According to r2SCAN, Ga substituting for Mg in K2MgC2O6 [R-3m] (1 in 4) has a calculated maximum bandgap in the neighbourhood of the Fermi energy of 2.123 eV and a calculated E_LUMO − E_HOMO of 0.606 eV.
According to HSE06, a lanthanum substitutional on calcium (4-fold site) in Ca4PdN2 [Cmcm, No. 63] (on 1 of 16 sublattice sites) has a calculated maximum bandgap in the neighbourhood of the Fermi energy of 0.398 eV and a calculated E_LUMO − E_HOMO of 0.000 eV.
According to HSEsol, a neutral missing iodine atom (site 1 of 4) in Li2MnI5 [Cm, No. 8] (simulation box of 32 atoms) has a calculated maximum bandgap in the neighbourhood of the Fermi energy of 2.029 eV, a total magnetization of the cell of 17 μB and a largest atomic spin magnetic moment of 4.380 μB.
At the HSE06 level, a chromium substitutional on silicon (site 3 of 3) in delta-SrSiO3 (on 1 of 6 sublattice sites) shows a calculated maximum bandgap in the neighbourhood of the Fermi energy of 4.007 eV, a calculated E_LUMO − E_HOMO of 4.007 eV, a total magnetization of the cell of 2 μB and a largest atomic spin magnetic moment of 1.589 μB.
At the HSE06 level, a bismuth substitutional on selenium (site 1 of 2) in ε-InSe (on 1 of 16 sublattice sites) shows a calculated maximum bandgap in the neighbourhood of the Fermi energy of 0.605 eV and a calculated E_LUMO − E_HOMO of 0.000 eV. As measured, undoped InSe (P-6m2) has a band gap of 1.31 eV (4 K, near-band-edge photoluminescence peak).
According to HSEsol, Sr substituting for K in K3B6O10Br [R3m] (1 in 6) has a calculated maximum bandgap in the neighbourhood of the Fermi energy of 4.490 eV, a calculated E_LUMO − E_HOMO of 1.739 eV, a total magnetization of the cell of 1 μB and a largest atomic spin magnetic moment of 0.110 μB.
At the BEEF-vdW level, a neutral rubidium-on-silver antisite defect in Rb2AgCrCl6 [Fm-3m, No. 225] (simulation box of 40 atoms) shows a calculated maximum bandgap in the neighbourhood of the Fermi energy of 1.111 eV and a calculated E_LUMO − E_HOMO of 1.111 eV.
At the HISS level, a neutral arsenic-on-antimony antisite defect in ordered InP0.25As0.5Sb0.25 [I-4, No. 82] (simulation box of 32 atoms) shows a calculated maximum bandgap in the neighbourhood of the Fermi energy of 0.684 eV and a calculated E_LUMO − E_HOMO of 0.684 eV.
According to HSE06, a neutral Re-on-Li antisite in LiCa2ReO6 [C2/m] (40-atom cell) has a calculated maximum bandgap in the neighbourhood of the Fermi energy of 2.071 eV and a calculated E_LUMO − E_HOMO of 0.218 eV.
At the HSE06 level, a neutral missing oxygen atom in NaNiO6I [P312, No. 149] (simulation box of 27 atoms) shows a calculated maximum bandgap in the neighbourhood of the Fermi energy of 1.368 eV and a calculated E_LUMO − E_HOMO of 1.368 eV.
According to HSE06, a chlorine substitutional on selenium (site 1 of 3) in ordered Cd0.6Hg0.4Se [Imm2, No. 44] (Cl doping level: 4%) has a calculated maximum bandgap in the neighbourhood of the Fermi energy of 0.758 eV and a calculated E_LUMO − E_HOMO of 0.000 eV.
At the HSE06 level, ordered Ge0.1875Si0.8125 [P1, No. 1] shows a calculated maximum bandgap in the neighbourhood of the Fermi energy of 0.998 eV and a calculated E_LUMO − E_HOMO of 0.998 eV.
According to HSE06, CdZn3Se4 [Pmm2] has a calculated maximum bandgap in the neighbourhood of the Fermi energy of 2.068 eV and a calculated E_LUMO − E_HOMO of 2.068 eV. As measured, CdZn3Se4 (alloy, F-43m) has a band gap of 2.46 eV (film, 15 K, photoluminescence).
At the HSE06 level, a neutral In vacancy (site 1 of 3) in In3Ga2N5 [Cm] (30-atom cell) shows a calculated maximum bandgap in the neighbourhood of the Fermi energy of 0.367 eV, a calculated E_LUMO − E_HOMO of 0.367 eV, a total magnetization of the cell of 3 μB and a largest atomic spin magnetic moment of 0.574 μB.
According to SG4, a bismuth substitutional on selenium (site 3 of 4) in AuPSe4 [P-1, No. 2] (on 1 of 24 sublattice sites) has a calculated maximum bandgap in the neighbourhood of the Fermi energy of 0.491 eV and a calculated E_LUMO − E_HOMO of 0.000 eV.
At the GAM level, Ca3NbN3 [Cmcm, No. 63] shows a calculated maximum bandgap in the neighbourhood of the Fermi energy of 0.398 eV and a calculated E_LUMO − E_HOMO of 0.398 eV.
At the r2SCAN+rVV10 level, a titanium substitutional on cadmium in chalcopyrite CdGeP2 (on 1 of 8 sublattice sites) shows a calculated maximum bandgap in the neighbourhood of the Fermi energy of 0.660 eV and a calculated E_LUMO − E_HOMO of 0.660 eV. In the lab, undoped CdGeP2 (I-42d) shows a band gap of 1.8 eV (0 K).
According to HSE06, HgZn3SeTe3 [Amm2] has a calculated maximum bandgap in the neighbourhood of the Fermi energy of 0.915 eV and a calculated E_LUMO − E_HOMO of 0.915 eV.
At the r2SCAN level, a neutral O vacancy (site 4 of 5) in V2O5 [Cc] (28-atom cell) shows a calculated maximum bandgap in the neighbourhood of the Fermi energy of 1.603 eV and a calculated E_LUMO − E_HOMO of 0.046 eV. In experiments on undoped V2O5 (orthorhombic, Pmmn), the band gap is 2.24 eV (semiconducting state, below transition temperature).
According to B1WC, O substituting for F (10-fold site) in K2ThF6 [P-62m] (8.33% O) (remark: doubtful) has a calculated maximum bandgap in the neighbourhood of the Fermi energy of 4.108 eV.
At the HSE06 level, H substituting for F in Cs2NaAlF6 [Fm-3m] (1 in 24) shows a calculated maximum bandgap in the neighbourhood of the Fermi energy of 6.865 eV and a calculated E_LUMO − E_HOMO of 6.865 eV.
According to HSE06, a strontium substitutional on cadmium in CdIn2O4 [I4_1/amd, No. 141] (on 1 of 4 sublattice sites) has a calculated maximum bandgap in the neighbourhood of the Fermi energy of 2.671 eV and a calculated E_LUMO − E_HOMO of 2.671 eV.
At the PBE0 level, ordered ZnSe0.5Te0.5 [P3m1, No. 156] shows a calculated maximum bandgap in the neighbourhood of the Fermi energy of 2.185 eV and a calculated E_LUMO − E_HOMO of 2.185 eV. Measurements on ZnSe0.5Te0.5 (alloy, F-43m) find a band gap of 2.12 eV.
At the DD-r2SCANH level, an iridium substitutional on gallium in corundum-type Ga2O3 (on 1 of 16 sublattice sites) (remark: doubtful) shows a calculated maximum bandgap in the neighbourhood of the Fermi energy of 3.974 eV. When undoped Ga2O3 (α, corundum, R-3c) is measured, the band gap is 5.1 eV.
According to BLYP+D3, a silicon substitutional on arsenic in Li4SrAs2 [R-3m, No. 166] (on 1 of 14 sublattice sites) has a calculated maximum bandgap in the neighbourhood of the Fermi energy of 0.875 eV and a calculated E_LUMO − E_HOMO of 0.000 eV.
According to sX-LDA, an aluminum substitutional on silicon in SrCaSiO4 [P2_1/m, No. 11] (on 1 of 4 sublattice sites) has a calculated maximum bandgap in the neighbourhood of the Fermi energy of 2.964 eV, a calculated E_LUMO − E_HOMO of 2.747 eV, a total magnetization of the cell of 1 μB and a largest atomic spin magnetic moment of 0.792 μB.
At the r2SCAN level, ZnTe [P6_422, No. 181] shows a calculated maximum bandgap in the neighbourhood of the Fermi energy of 0.987 eV and a calculated E_LUMO − E_HOMO of 0.987 eV. Measurements on ZnTe (sphalerite, F-43m) find a band gap of 2.2 eV.
At the HSE06 level, a neutral missing gallium atom (site 1 of 3) in ordered In0.5Ga0.375Al0.125As [Pm, No. 6] (simulation box of 32 atoms) (remark: doubtful) shows a calculated maximum bandgap in the neighbourhood of the Fermi energy of 0.204 eV.
At the DD-RSH-CAM level, LaSb5O12 [R-3m] shows a calculated maximum bandgap in the neighbourhood of the Fermi energy of 5.622 eV and a calculated E_LUMO − E_HOMO of 5.622 eV.
At the HSE06 level, Ta substituting for Mo (site 1 of 2) in LiAlMo2O8 [P-1] (1 in 8) shows a calculated maximum bandgap in the neighbourhood of the Fermi energy of 2.405 eV, a calculated E_LUMO − E_HOMO of 2.342 eV, a total magnetization of the cell of 1 μB and a largest atomic spin magnetic moment of 0.800 μB.
According to HSE06, a neutral missing zinc atom in ordered Mg0.25Cd0.5Zn0.25O [P2/m, No. 10] (simulation box of 32 atoms) (remark: doubtful: the run may have ended in a false, metastable or unconverged electronic or spin state) has a calculated maximum bandgap in the neighbourhood of the Fermi energy of 2.191 eV and a calculated E_LUMO − E_HOMO of 0.000 eV.
At the HSE06 level, BaO8Cl2 [Fddd, No. 70] shows a calculated maximum bandgap in the neighbourhood of the Fermi energy of 8.058 eV and a calculated E_LUMO − E_HOMO of 8.058 eV.